{"compound": "ZnAg2Ca3", "space_group": "Cmmm, no. 65", "system": "(100) surface plane, 10.2 Å thick", "method": "DFT-r2SCAN", "work function Φ [eV]": 2.8}
{"compound": "PdZnF6", "space_group": "R-3", "system": "(11-20) surface, 12.5 Å film", "method": "DFT-r2SCAN", "ionization potential (IP) [eV]": 9.0}
{"compound": "VCu2S4", "space_group": "P-42m, no. 111", "method": "r2SCAN+D3(BJ)", "length of lattice vector a [angstrom]": 5.357, "cell length c [angstrom]": 4.928, "mass per unit volume [g/cm3]": 3.596, "mean nearest-neighbor separation [angstrom]": 2.194, "mean bond length at the S site for 3-fold coordination [angstrom]": 2.229}
{"compound": "In6Ni4La", "space_group": "I-42m, no. 121", "method": "PET-OMat-S (machine-learned potential)", "remark": "without LO-TO splitting", "highest optical phonon frequency at Γ [cm-1]": 240}
{"compound": "Cd3Mg2S5", "space_group": "Imm2, no. 44", "method": "DFT-r2SCAN", "computed electronic band gap [eV]": 2.2}
{"compound": "Ga3Al2N3SbAs", "space_group": "Cm", "method": "DFT (LDA)", "remark": "doubtful: it includes the strain energy of another functional's geometry", "ΔH_mix relative to Ga3Al2N3As2 (Cm) and Ga3Al2N3Sb2 (Cm) [meV atom⁻¹]": 54.32}
{"compound": "SnGeSe2", "space_group": "Cm, no. 8", "method": "DFT-HSE06", "computed largest spacing between adjacent energy levels near the Fermi level [eV]": 0.399, "computed energy gap between occupied and unoccupied states [eV]": 0.399}
{"compound": "CuRbFCl2", "space_group": "I4/mcm, no. 140", "system": "point defect Br_F, sublattice concentration 1/6", "method": "DFT-HSE06", "electronic density of states near the Fermi level (within about 0.4 eV) [states/eV per atom]": 0.128}
{"compound": "In4Mg4Ba5", "space_group": "C2/m, no. 12", "system": "(101) surface plane, 9.4 Å thick", "method": "PET-OMAD-S (machine-learned potential)", "remark": "doubtful: the cells may differ in a second way, such as a distortion that only some of them made, so their differences needn't come from the stated change", "E_surf [J/m^2]": 0.4}
{"compound": "MoRh3Zn2", "space_group": "P4/mmm", "system": "(101) surface, 5.4 Å film", "method": "DFT-PBEsol", "electronic density of states near the Fermi level (within about 0.2 eV) [states/eV per atom]": 0.689}
{"compound": "wolframite-type TaScO4", "system": "point defect Se_Ta, sublattice concentration 1/4", "method": "DFT-HSE06", "ΔE_sub [eV]": 10.2}
{"compound": "Rh2LaP2", "space_group": "Cmme, no. 67", "system": "point defect Hf_La, sublattice concentration 1/6", "method": "optB88-vdW", "electronic density of states near the Fermi level (within about 0.4 eV) [states/eV per atom]": 0.506}
{"compound": "Ag2CdSiS4", "space_group": "I-42m", "system": "(100) surface, 8.3 Å film", "method": "HSE12", "computed electronic band gap [eV]": 1.4, "expt.": "bulk Ag2CdSiS4 (Pmn21): band gap = 2.56 eV (powder, diffuse reflectance)"}
{"compound": "ZrS2", "system": "vanadium substituting for zirconium in a sheet, 25% V-doped", "method": "DFT-r2SCAN", "thickness between the outermost atoms [angstrom]": 2.943, "mean dopant–neighbour distance over the 6 closest atoms [angstrom]": 2.431, "per-atom area change ΔA/A0 [%]": -4.626}
{"compound": "Sn4Pt4Ba3", "space_group": "I-43m, no. 217", "method": "DFT-PBEsol", "ν_VRH": 0.422}
{"compound": "In2Sc3Mg", "space_group": "P-3m1, no. 164", "system": "(10-10) surface plane, 4.3 Å thick", "method": "r2SCAN+D3(BJ)", "computed electronic band gap [eV]": 0.0}
{"compound": "AgY2Mg", "space_group": "Fm-3m, no. 225", "system": "point defect Cu_Ag, sublattice concentration 1/8", "method": "PET-OMat-S (machine-learned potential)", "ΔE_sub [eV]": 0.4}
{"compound": "Bi2ScZr3La4Sb2", "space_group": "C2, no. 5", "method": "DFT-HSE06", "remark": "doubtful: the cell and its end members may not have kept one structure", "ΔH_mix relative to La2Sc2BiSb (I4mm) and La2Zr2BiSb (I4mm) [meV atom⁻¹]": 15.89}
{"compound": "AlRh5Mg2B2", "space_group": "P4/mbm, no. 127", "system": "point defect Ga_B, sublattice concentration 1/8", "method": "DFT-r2SCAN", "length of lattice vector a [angstrom]": 9.374, "cell length c [angstrom]": 2.947, "mean dopant–neighbour distance over the 6 closest atoms [angstrom]": 2.340, "change in average atomic volume [%]": 2.469}
{"compound": "CsCrTe2", "space_group": "R3m", "system": "neutral Cr-on-Te antisite (site 1 of 2), 28-atom cell", "method": "DFT-r2SCAN", "computed largest spacing between adjacent energy levels near the Fermi level [eV]": 0.270, "computed energy gap between occupied and unoccupied states [eV]": 0.186}
{"compound": "Ga2GeBi", "space_group": "I-42d", "method": "DFT-r2SCAN", "electronic density of states near the Fermi level (within about 0.2 eV) [states/eV per atom]": 0.481}
{"compound": "Ga3RhSc3Si2", "space_group": "P31m, no. 157", "system": "point defect La_Sc, sublattice concentration 1/9", "method": "DFT-HSE06", "remark": "doubtful: it includes the strain energy of another functional's geometry", "ΔE_sub [eV]": 0.9}
{"compound": "VTaN", "space_group": "P3m1, no. 156", "system": "point defect Bi_Ta, sublattice concentration 1/9", "method": "PET-OMat-S (machine-learned potential)", "ΔE_sub [eV]": 4.2}
{"compound": "rutile MoO2", "system": "(101) surface plane, 10.4 Å thick", "method": "PET-OMat-S (machine-learned potential)", "E_surf [J/m^2]": 1.4}